We ran DFT-PBE on TaWC2 (No. 156) (-3.6% uniaxial strain along [1-100]) and found that its a is 3.224 Å, its c lattice constant is 5.847 Å, its D_calc is 12.04 g/cm^3, its mean distance to the closest neighbouring atom is 2.038 Å, its distance from carbon to the closest atom in its first coordination shell is 2.005 Å and its d_max from C to its first coordination shell is 2.090 Å.

We ran DFT-PBE on Cs3TiF7 (P4/mbm) (-2.4% biaxial strain in the (001) plane) and found that its a is 8.456 Å, its c lattice constant is 6.498 Å, its D_calc is 4.142 g/cm^3, its mean distance to the closest neighbouring atom is 2.320 Å, its distance from titanium to the closest atom in its first coordination shell is 1.884 Å and its d_max from Ti to its first coordination shell is 1.892 Å. In experiments on unstrained Cs3TiF7 (P4/mbm), a = 8.473, c = 6.313 Å (diffraction).

When Mn3Ir (No. 194) (+3% uniaxial strain along [1-100]) is calculated with DFT-PBE, the a is 5.272 Å, the c lattice constant is 4.015 Å, the D_calc is 12.52 g/cm^3, the mean distance to the closest neighbouring atom is 2.457 Å, the distance from manganese to the closest atom in its first coordination shell is 2.412 Å and the d_max from Mn to its first coordination shell is 2.831 Å. When unstrained Mn3Ir (L12 (AuCu3 type), Pm-3m) is measured, the density is 11070 kg/m³.

When Li4Cr3CoO8 (No. 3) is calculated with PBE+U, the a is 5.062 Å, the lattice parameter b is 5.831 Å, the c lattice constant is 5.118 Å and the lattice angle β of the conventional cell is 109.2 deg.

When Ti3CN2 (P-3m1) (+1.5% biaxial strain in the (0001) plane) is calculated with DFT-PBE, the a is 3.070 Å, the c lattice constant is 7.342 Å, the D_calc is 5.089 g/cm^3, the mean distance to the closest neighbouring atom is 2.141 Å, the distance from carbon to the closest atom in its first coordination shell is 2.147 Å and the d_max from C to its first coordination shell is 2.147 Å.

When ordered Mo0.75W0.25Se2 (No. 25) (+1.5% biaxial strain in the (010) plane) is calculated with PBE+D3(BJ), the a is 3.325 Å, the lattice parameter b is 12.65 Å, the c lattice constant is 5.760 Å, the D_calc is 7.562 g/cm^3, the mean distance to the closest neighbouring atom is 2.537 Å and the distance from selenium to the closest atom in its first coordination shell is 2.536 Å.

When TaW3O8 (No. 47) is calculated with DFT-PBE, the a is 2.747 Å, the lattice parameter b is 7.062 Å, the c lattice constant is 7.077 Å, the D_calc is 10.41 g/cm^3, the mean distance to the closest neighbouring atom is 1.998 Å and the distance from tungsten to the closest atom in its first coordination shell is 1.982 Å.

We ran DFT-PBEsol on LaRhGe3 (No. 107) and found that its a is 4.402 Å, its c lattice constant is 10.03 Å, its D_calc is 7.853 g/cm^3 and its mean distance to the closest neighbouring atom is 2.571 Å. In the lab, it shows a = 4.42, c = 10.046 Å (300 K, neutron powder diffraction).